## Al₅N₆Sc (C2/m), nitrogen-site phosphorus (site 2 of 2), 1 in every 18 substituted
r²SCAN results
substitutional energy: 5.7 eV

## Ge₂O₆Sn (C2), tin-site silver, 1 in every 4 substituted
PBEsol results
substitutional energy: 7.3 eV

## ordered GaTe₀.₅Se₀.₅ (R3m), atomically thin sheet, number of layers: 1
HSE06@PBE results
remark: doubtful
electron affinity: 3.9 eV

## ordered W₀.₅Mo₀.₅S₂ (P6̄m2), neutral molybdenum vacancy defect, periodic cell with 24 atoms
PBEsol results
calculated width of the largest electronic gap close to EF: 0.271 eV
calculated E_LUMO − E_HOMO: 0.000 eV
measured: undoped W0.5Mo0.5S2 (alloy, P63/mmc): band gap = 1.4 eV (photoluminescence at ambient conditions)

## Ga4Sb3P (P-43m)
PBE results
enthalpy of formation: -0.2 eV/atom

## Al₂Cu (P3̄m1)
PBE+D3(BJ) results
DOS near EF (about ±0.4 eV): 0.273 states/eV per atom

## ordered MoS₁.₅Se₀.₅ (Imm2), molybdenum-site iron (next to 2 S and 4 Se), 1 in every 8 substituted
PBEsol results
net μ_spin per cell: 0.000 Bohr magnetons
largest single-site spin moment (m_max): 0.000 Bohr magnetons

## Mg2Si (Fm-3m)
MACE-MPA-0+D3(BJ) (machine-learned potential) results
vL (polycrystal): 7.018 km/s
transverse sound velocity vt of the polycrystalline aggregate: 4.130 km/s
Debye temperature derived from elastic moduli: 499.9 K
measured: Debye temperature = 450 K

## S₆Sn₂Ti (C2/m)
PBE+D3(BJ) results
enthalpy of formation: -0.8 eV/atom

## α-PbO2-type titanium dioxide, (100) facet, t_film = 4.5 Å
Buckingham (force field) results
γ_surf: 2.4 J m⁻²
measured: TiO2 (rutile, P42/mnm): mean surface energy = 2.2 J/m² (calorimetry)

## PbSeO3 (P21/m), (001) surface, 12.8 Å film
r²SCAN results
calculated electronic band gap: 3.9 eV
measured: bulk PbSeO3 (P21/m): band gap = 3.17 eV

## NbO₄Ti (P4̄2₁m), (100) facet, t_film = 4.7 Å
PBE results
vacuum work function: 4.4 eV

## tin diselenide (Fd3̄m), (001) facet, t_film = 11.1 Å
r²SCAN results
electron affinity: 5.5 eV
measured: SnSe2 (P-3m1): electron affinity = 5.18 eV (n-type)

## ordered PbS₀.₅Se₀.₅ (R3̄m), neutral selenium vacancy defect, relative to the pure elements, supercell of 28 atoms
PBE results
remark: doubtful
E_form: 2.2 eV

## chromium nitride (P6̄m2), (112̄0) facet, t_film = 5.4 Å
SevenNet-0 (machine-learned potential) results
γ_surf: 1.6 J m⁻²

## ordered Cd₀.₅Hg₀.₅BeS₂ (P3m1), (112̄0) facet, t_film = 3.7 Å
r²SCAN+SOC results
remark: doubtful: it includes the strain energy of another functional's geometry
γ_surf: 0.1 J m⁻²

## cadmium oxide, (110)-oriented film, around 9 angstroms thick, outermost cadmium swapped out for copper
WC results
DOS near EF (about ±0.2 eV): 0.537 states/eV per atom
largest single-site spin moment (m_max): 0.000 Bohr magnetons

## CGeSiSn (P3m1), (112̄0) facet, t_film = 5.6 Å
PBEsol results
avg. NN distance rNN: 2.045 Å
slab thickness between the outermost nuclei: 4.670 Å
minimum distance between any two atoms: 1.771 Å

## AlAs₃Ga₂ (Imm2), (010) facet, t_film = 6.0 Å
r²SCAN results
avg. NN distance rNN: 2.437 Å
slab thickness between the outermost nuclei: 4.450 Å
minimum distance between any two atoms: 2.423 Å

## L11 CuPt (R3̄m), (101̄0) facet, t_film = 6.3 Å
BLYP results
remark: doubtful: it includes the strain energy of another functional's geometry
γ_surf: 1.1 J m⁻²

## zincblende indium phosphide, (110) facet, t_film = 18.7 Å
PBE0@PBE results
calculated lowest direct band-gap energy E_dir: 2.232 eV
measured: bulk InP (cubic (-43m), F-43m): band gap = 1.35 eV

## Si3GeO8 (C2)
PBEsol results
volume: 15 Å3/atom

## ClFe₂P (P4mm), atomically thin sheet, number of layers: 1
LDA results
remark: doubtful
vacuum work function: 5.7 eV

## ordered Sc₀.₂₅In₀.₂₅Al₀.₅N (I4̄), neutral antisite scandium on the indium sublattice, relative to the pure elements, supercell of 32 atoms
r²SCAN results
remark: doubtful: it includes the strain energy of another functional's geometry
E_form: -3.2 eV